crystal  space group  case  method  result  measured
BaZnO2  R-3m  external pressure of 1 GPa  PET-OMAD-S (machine-learned potential)  V/N 21.5 Å³/atom  BaZnO2 (P3121) at ambient pressure: volume = 17.00 Å³/atom (diffraction)
Cu2ZnSiS4  Pc  (100)-plane biaxial strain: -1.2%  r2SCAN meta-GGA  static k value 8.7  -